With optB88-vdW//rev-vdW-DF2, we obtain for the CNH/Ru(10-11) adsorption system (remark: the same calculation in rev-vdW-DF2 missed its lab check) an E_f [CH4(g)/NH3(g)/H2(g) reference] of 0.80 eV.
Calculations on CH3CCHCCH2* → CH3CCHCCH* + H* on the Si-terminated NiSi2(111) surface with rev-vdW-DF2 (remark: this method missed its lab check) yield an activation energy (Ea) relative to the adsorbed reactant state of 1.36 eV.
Calculations on the reaction cyclo[CH(SiCl)CHCHCHCH]* → cyclo[CH(Si)CHCHCHCH]* + Cl* on Ni-terminated δ-Ni2Si(100) (axes b < a < c) with rev-vdW-DF2 (remark: this method missed its lab check; no saddle, as the path falls straight to the products) yield an Ea along the proposed path (from the adsorbed reactant) of 0.00 eV.
Calculations on H2O_ad → OH_ad + H_ad on TiSi2(021) (C49 phase, Si termination, axes b > c > a) with rev-vdW-DF2 (remark: the surface itself rearranges) yield an O–H distance in the transition state, breaking bond of 1.28 Å, an abs(ν_imag) at the TS, rigid slab of 1176 cm^-1, a net charge on the adsorbate at the saddle point (Bader partitioning) of -0.44 e and a ΔZPE‡ (forward) of -0.15 eV.
Calculations on a surface Al atom (bonded to 6 Ni and 4 Al, and to N of the adsorbate; 0.1 Å above the adsorbate-free surface's top heavy atom) beside intact adsorbed N2O on bare (110) face of NiAl (coverage 1.08 per nm²) with r²SCAN ΔSCF on r²SCAN+rVV10 geometries (remark: its lab check passed, but had no case like this; at best metastable, as a reacted form is lower) yield an Al 2p3/2 binding energy shift relative to the substrate peak of 0.26 eV, an initial-state term of ΔEB(Al 2p3/2) relative to the substrate line of 0.29 eV and a final-state (screening) contribution to the Al 2p3/2 binding energy shift from the substrate line of -0.03 eV.
Calculations on the formation of [HfF2(H2O)6]²⁺ from [HfF(OH)(H2O)5]²⁺ and HF in water with ωB97M-V/C-PCM//B3LYP-D4 with no outer waters (remark: not checked against measurements, and ωB97M-V/SMD's mean absolute error on binding constants is 8.1 log units) yield a log K at 25 °C of 9.6.
Calculations on the gas-phase dissociative ionization e⁻ + SbBr2(NH2) → SbBr(NH2) + Br⁺ + 2 e⁻ with B2GP-PLYP-D3(BJ)//ωB97X-D3(BJ) (remark: not checked against measurements) yield a thermochemical threshold at 0 K of 14.55 eV.
Calculations on the gas-phase dissociative electron attachment e⁻ + Ti(NMe2)4 → Ti(NMe2)3 + NMe2⁻ with B2GP-PLYP-D3(BJ)//ωB97X-D3(BJ) (remark: not checked against measurements) yield a thermochemical threshold at 0 K of 3.17 eV.
Calculations on an isolated system of two neutral iron atoms (lowest electronic state found, relative to the separate atoms) with scalar-relativistic PBE0 (remark: not checked against measurements) yield an interatomic potential energy U(r) at r = 0.25 Å of 7364.9 eV, an interatomic potential energy U(r) at r = 0.3 Å of 4734.0 eV, an interatomic potential energy U(r) at r = 0.35 Å of 3213.4 eV, an interatomic potential energy U(r) at r = 0.4 Å of 2279.2 eV, an interatomic potential energy U(r) at r = 0.45 Å of 1593.8 eV and an interatomic potential energy U(r) at r = 0.5 Å of 1106.6 eV.
Calculations on polar orthorhombic (Pca21) Hf0.5Zr0.5O2 with S on 6.25% of the anion sites (stress-free, one quasi-random Hf16Zr16O60S4 cell) with DFT (PBEsol) (remark: not checked against measurements) yield a bulk modulus (Voigt–Reuss–Hill average) of 199 GPa and a Hill average of the shear modulus, μH of 87 GPa.
Calculations on Al(111) slab, initially bare, with Br surface coverage of 1.2 atoms per square nanometre (0.83 nm² cell) with r²SCAN+rVV10 yield an average Bader charge on added Br atoms coordinated to 1 Al of -0.79 e and a mean Br-Al bond distance for added Br coordinated to 1 Al of 2.367 Å.
With r²SCAN+rVV10, we obtain for MoO2Cl2 adsorbed on a full inhibitor layer of trichloro(propyl)silane (bound by Si(nPr)Cl3 → SiC3H7* + 3 Cl*; 2.0 per nm²) on Mo(110) (clean surface) (1.54 nm² cell) (remark: not checked against measurements; it binds more strongly between the inhibitors) a molecular adsorption energy (negative if bound) of -0.61 eV.
With r²SCAN+rVV10, we obtain for a 3-atom iron nucleus on the surface of monolayer MoS2 (remark: this method missed its lab check; reactions weren't searched for, so a lower one may exist) a ΔE (surface-bond-breaking vs lowest-energy intact configuration) of -2.66 eV.
With PBEsol on HSE06 geometries, we obtain for C on Si's site next to a vacancy of Si in diamond cubic Si [Fd-3m] (charge +1, spin 1/2, about C3v symmetry, nucleus: Si with 4 Si at 2.35 to 2.38 Å, 3.4 Å from the atom with the most spin, mean of 3 alike) (remark: sensitive to the k-mesh; the isotropic part lacks core polarization) a ²⁹Si isotropic hyperfine coupling constant of -22.9 MHz and a ²⁹Si anisotropic HFCC A_aniso (A∥ = A_iso + 2A_aniso) of -5.22 MHz.
Calculations on the protonolysis reaction TiCl4(g) + H2O2(g) → Ti(OOH)Cl3(g) + HCl(g) with PBE0-D3(BJ)//ωB97X-D3(BJ) (remark: the same calculation in ωB97M-V missed its lab check on transition metals' reaction enthalpies) yield a 298 K reaction enthalpy of -4.4 kJ/mol.
With r²SCAN on r²SCAN+rVV10 geometries, we obtain for a surface Ir atom (bonded to 9 Ir, and to Ti of the adsorbate; 0.1 Å above the adsorbate-free surface's top heavy atom) beside intact adsorbed TiCl4 on bare Ir(111) slab (coverage 0.98 per nm²) a ground-state q_Bader(Ir) of -0.37 e and a final-state Bader charge of Ir, including the core-hole charge of -0.49 e.
Calculations on the reactant complex of the gas-phase abstraction Ru(cymene)(tmm) + H → Ru(cyclo[C(CH(CH2)(CH3))CHCHC(CH3)CHCH])(tmm) + H2 (doublet; cymene: p-cymene, tmm: trimethylenemethane) with ωB97X-D3(BJ) yield an entropy relative to the separated reactants at 298 K and 1 bar of -66.1 J/(mol K), a Hirshfeld fragment charge (first reactant) of -0.02 e and a sum of atomic spin populations over the first reactant of 0.03.
With r²SCAN on r²SCAN+rVV10 geometries, we obtain for a C atom (bonded to 3 H and C; one of 6 alike) of gaseous 1,4-di-tert-butyl-1,4-diazabutadiene (tBu-dad) (isolated molecule) a ground-state q_Bader(C) of 0.07 e, a final-state Bader charge of C, including the core-hole charge of -1.08 e and a full span of initial-state C 1s XPS shifts within the set of like atoms (highest − lowest) of 0.06 eV.
Calculations on butanethiol adsorbed on Cu2O(100) with a bridging OH density of 5.6 nm⁻², as a model of the native oxide on Cu (1.43 nm² cell) with optB88-vdW//r²SCAN+rVV10 (remark: not checked against measurements) yield a molecular adsorption energy (negative if bound) of -0.83 eV.
With RPBE//r²SCAN+rVV10, we obtain for the reaction SiCl2(g) → SiCl2* (addition to dangling bonds; one Si atom bonds to the bare site) at a bare Si atom on otherwise H-covered 4H-SiC(0001) (a neighbouring Si bears H, 0.98 nm² cell) (remark: not checked against measurements) a reaction energy with the separated reactants as the zero of energy, to the product of -0.71 eV.
Calculations on CaTl3 [Pm-3m] with r²SCAN + Boltzmann transport with electron-phonon scattering (remark: this method missed its lab check) yield a resistivity due to electron-phonon scattering at 295 K of 18.0 micro-ohm cm and an EMFP at 295 K (ρλ product / phonon-limited resistivity) of 5.62 nm.
Calculations on an O atom (bonded to 1 In, 1 Ga and 1 Zn at 1.80 to 2.14 Å) in amorphous indium gallium zinc oxide with an atomic ratio of In:Ga:Zn = 4:2:3 (defect-free, quenched sample 6) with r2SCAN meta-GGA (remark: such values missed their lab check; a learned potential made the glass) yield a NQCC C_Q for ¹⁷O of 4.00 MHz and an EFG asymmetry parameter η of 0.75.
With r2SCAN meta-GGA, we obtain for Ag5RbSe3 [P4/nbm] a lattice constant a of 6.002 Å and a lattice parameter c of 11.455 Å. Measurements on Ag5RbSe3 (P4/nbm) find a = 6.081, c = 11.112 Å (diffraction).
Calculations on the gas-phase dissociative electron attachment e⁻ + benzotriazole → C6H4N3 (SMILES c1ccc2c(c1)[N]N=N2) + H⁻ with r²SCAN-D4//ωB97X-D3(BJ) (remark: not checked against measurements) yield a thermochemical threshold at 0 K of 3.65 eV.